{"compound": "HfTiO4", "space_group": "C2/m", "method": "PET-OMat-S (machine-learned potential)", "average volume per atom [A^3/atom]": 12.9}
{"compound": "rock-salt NbC", "system": "at 4.5 GPa", "method": "r²SCAN", "remark": "without LO-TO splitting", "highest phonon wavenumber at q = 0 (without LO–TO splitting) [cm⁻¹]": 516, "experiment": "NbC (Fm-3m) at ambient pressure: zone-centre TO phonon = 17 THz (zone-centre optical mode, TO and LO not distinguished)"}
{"compound": "Br4 Hf1", "space_group": "#215", "method": "r²SCAN+D3(BJ)", "calculated minimum direct energy gap [eV]": 4.548}
{"compound": "2H-MoTe2", "space_group": "#194", "system": "at 1.5 GPa", "method": "r²SCAN+rVV10", "electron effective mass [m_e]": 0.47}
{"compound": "InGaSeTe", "space_group": "Fmmm", "system": "+0.75% uniaxial strain along [010]", "method": "PBEsol", "maximum first-shell bond length around gallium [angstrom]": 2.646}
{"compound": "LiCuO4", "space_group": "Amm2", "method": "PBE", "electronic DOS in a window of about ±0.2 eV centered on the Fermi energy [states/eV per atom]": 0.746}
{"compound": "Sc1 Si4 Sn3", "space_group": "#221", "system": "(001) in-plane biaxial strain of +1.5%, no out-of-plane cell relaxation", "method": "PW91", "calculated band gap [eV]": 0.00}
{"compound": "Co1 Ge1 Ni1 Si1", "space_group": "#25", "method": "LDA", "remark": "doubtful: the average over energy may be far from the value at the Fermi level itself, and can even change the other way", "electronic DOS in a window of about ±0.2 eV centered on the Fermi energy [states/eV per atom]": 0.511}
{"compound": "Te1 Zn1", "space_group": "#180", "method": "r²SCAN", "average volume per atom [A^3/atom]": 25.9, "experiment": "Te1 Zn1 (F-43m): volume = 28.22 Å³/atom (diffraction)"}
{"compound": "shandite-type Co3Sn2S2", "system": "AFM stacking of FM (0001) layers", "method": "r²SCAN", "remark": "doubtful: it includes the strain energy of another functional's geometry", "ΔE vs. the FM-initialized calculation [meV per Co atom]": 10.63}
{"compound": "Ge2 O8 Si1 Sn1", "space_group": "#65", "method": "PBEsol", "lattice parameter along the a axis [angstrom]": 6.237, "cell length b [angstrom]": 6.347, "c-axis length [angstrom]": 5.857, "density [g/cm^3]": 6.016, "average nearest-neighbour interatomic distance [angstrom]": 1.860}
{"compound": "Ag1 Cu2 Pt1", "space_group": "#166", "system": "-1.6% [0001] uniaxial strain", "method": "EAM (force field)", "average volume per atom [A^3/atom]": 13.7}
{"compound": "S1 Se1 W1", "space_group": "#187", "method": "HSE06", "calculated minimum direct energy gap [eV]": 1.328, "experiment": "S1 Se1 W1 (alloy, P63/mmc): optical gap = 1.77 eV (1 layer, micro-photoluminescence peak)"}
{"compound": "LaYO3", "space_group": "P3m1", "system": "at 7.5 GPa", "method": "GW (G0W0@PBE)", "calculated band gap [eV]": 5.69}
{"compound": "Cl1 F6 K2 Pb1", "space_group": "#225", "method": "TPSS", "electronic DOS in a window of about ±0.2 eV centered on the Fermi energy [states/eV per atom]": 0.847}
{"compound": "Ge1 Se2 Sn1", "system": "nanosheet, +0.8% in-plane uniaxial strain perpendicular to the shortest lattice vector", "method": "PBEsol", "lattice parameter along the a axis [angstrom]": 4.055, "cell length b [angstrom]": 4.267, "average nearest-neighbour interatomic distance [angstrom]": 2.600, "height difference Δz between the highest and lowest atoms [angstrom]": 2.671, "minimum first-shell coordination distance d_min of Se [angstrom]": 2.518, "maximum first-shell bond length around selenium [angstrom]": 3.061}
{"compound": "Mg6 S5 Te1", "space_group": "#156", "method": "MACE-MPA-0 (machine-learned potential)", "polycrystalline shear modulus in the Voigt-Reuss-Hill approximation [GPa]": 15.35, "VRH Young's modulus [GPa]": 41.69, "elastic tensor component C11 [GPa]": 70.12, "elastic tensor component C12 [GPa]": 39.12, "elastic tensor component C13 [GPa]": 37.19, "elastic tensor component C33 [GPa]": 72.62}
{"compound": "Bi1 Fe2 O6 Ti1", "space_group": "#146", "method": "WC", "magnetic moment per atom [μ_B/atom]": 0.01}
{"compound": "Hf2 Mn1 O6 Zn1", "space_group": "#146", "method": "PET-OMat-S (machine-learned potential)", "average volume per atom [A^3/atom]": 12.2}
{"compound": "Cd1 Mg2 O4 Zn1", "space_group": "#156", "system": "under biaxial strain of +3.6% in the (11-20) plane", "method": "PBE", "lowest ω_opt(Γ) (< 0 if imaginary) [cm⁻¹]": 52.91}
{"compound": "Ba2 In2 O5", "space_group": "#25", "method": "r²SCAN", "remark": "doubtful: it includes the strain energy of another functional's geometry", "E_form [eV/atom]": -2.29}
{"compound": "T2-V5B2Si", "method": "r²SCAN", "lattice parameter along the a axis [angstrom]": 5.758, "c-axis length [angstrom]": 10.71, "density [g/cm^3]": 5.696, "average nearest-neighbour interatomic distance [angstrom]": 2.177, "experiment": "a = 5.81, c = 10.79 Å (T2, X-ray powder diffraction)"}
{"compound": "Cd1 Mg1 O6 Sn2", "space_group": "#146", "system": "under biaxial strain of +2% in the (0001) plane", "method": "PBE", "remark": "doubtful", "elastic strain energy [meV per atom]": 9.262}
{"compound": "Li2 Nb1 O6 Ta1", "space_group": "#148", "method": "PBE", "lowest ω_opt(Γ) (< 0 if imaginary) [cm⁻¹]": -113.7, "orientationally averaged electronic relative permittivity εr,∞": 5.875, "long-wavelength refractive index n∞ averaged over polarisation directions": 2.424, "extraordinary minus ordinary refractive index": 0.113}